First-principles data

## Cu3Pt (Pmm2, #25)
r²SCAN results
DOS within ~0.2 eV of E_F: 0.327 states/eV per atom

## Sr3AsClBr2 (P4/mmm, #123), -0.5% (001) biaxial strain
HSE06 results
calculated smallest valence-to-conduction band gap at the same k-point: 2.294 eV
m_h* (harmonic average over directions): 0.403 m_e
strain energy per atom: 0.577 meV atom⁻¹
average in-plane stress (tensile positive): -0.446 GPa

## ordered In0.75Ga0.25Sb (I-42m, #121), uniaxially strained by +2% along [110]
PET-MAD-S 1.6 (machine-learned potential) results
V/N: 33.7 Å³/atom

## GeBi2S2Te2 (Pmm2), at 0.5 GPa
HSE06 results
V/N: 30.7 Å³/atom

## SrCaAl2O5 (Cm)
PBEsol+D3 results
remark: doubtful
m_h* (harmonic average over directions): 1.348 m_e

## Ag2SmGe2 (I4/mmm, #139), (001) in-plane biaxial strain of +2%, no out-of-plane cell relaxation
PBEsol results
DOS within ~0.2 eV of E_F: 2.404 states/eV per atom
spin polarization P close to the Fermi level: 88.08 %
largest local spin magnetic moment μ_spin: 5.438 Bohr magnetons
strain energy per atom: 7.612 meV atom⁻¹
average in-plane stress (tensile positive): 3.198 GPa

## NbMoSeTe3 (P3m1, #156)
PBEsol+SOC results
DOS within ~0.4 eV of E_F: 0.537 states/eV per atom
largest local spin magnetic moment μ_spin: 0.155 Bohr magnetons
maximum absolute local orbital moment: 0.006 Bohr magnetons

## NbZrRuN2 (R3m, #160)
PET-OMat-S (machine-learned potential) results
V/N: 12.6 Å³/atom

## HfNi2Al5 (I4/mmm)
PBEsol results
DOS within ~0.2 eV of E_F: 0.301 states/eV per atom

## VCo (Pm-3m, #221), uniaxially strained by -0.5% along [110]
CHGNet 0.3.0 (machine-learned potential) results
strain energy per atom: 0.075 meV atom⁻¹
longitudinal stress in uniaxial tension (+) or compression (−): -0.322 GPa

## RhNaS2 (R3m, #160)
PBEsol results
V/N: 17.7 Å³/atom

## InNb3 (P4/mmm, #123)
HISS results
V/N: 18.6 Å³/atom
lab value: InNb3 (Pm-3n): volume = 18.64 Å³/atom (diffraction)

## CoNbSi (R-3m, #166)
SevenNet-l3i5 (machine-learned potential) results
V/N: 15.3 Å³/atom

## FeBi2TiO6 (R-3, #148), -1.5% (0001) biaxial strain
r²SCAN results
relative change in the (0001) interplanar spacing: 1.004 %

## Cu4Al3 (I4/mmm, #139), uniaxially strained by +1% along [001], zero transverse strain
PBEsol results
DOS within ~0.2 eV of E_F: 0.195 states/eV per atom
strain energy per atom: 0.563 meV atom⁻¹

## CuLiRbAs (P21/m, #11)
evGW0@PBEsol results
calculated energy band gap: 0.98 eV

## ScF3 (P63/mmc)
WC results
m_h* (harmonic average over directions): 2.140 m_e

## V3CuN (Pm-3m), on the lattice of Co3CuN
r²SCAN results
mean nearest-neighbour distance: 2.016 Å
average distance from the V site to its 2 nearest neighbors: 1.862 Å

## NiW7 (Im-3m, #229)
EAM (force field) results
V/N: 15.5 Å³/atom

## GaNiTlF6 (P312, #149)
optB88-vdW results
largest local spin magnetic moment μ_spin: 1.682 Bohr magnetons

## SeO2 (selenium dioxide) (Aea2, #41)
r2SCAN+D3(BJ) results
electron effective mass m*: 1.28 m_e

## AuGdMg2 (I4/mmm, #139)
r²SCAN results
DOS within ~0.4 eV of E_F: 0.326 states/eV per atom
G_Hill: 28.04 GPa
modulus of elasticity (Hill average): 73.56 GPa
largest normal-mode wavenumber at the simulation cell's Brillouin-zone center: 265.6 cm⁻¹
largest local spin magnetic moment μ_spin: 7.369 Bohr magnetons
Poisson's ratio from the Hill-averaged bulk and shear moduli: 0.312

## ordered Si0.25Ge0.75 (P3m1, #156), +1.5% (0001) biaxial strain
HSEsol results
calculated energy band gap: 0.55 eV

## Zn2Nb3 (I4/mmm, #139)
HSE06 results
remark: doubtful: it includes the strain energy of another functional's geometry
ΔE_f: 0.05 eV atom⁻¹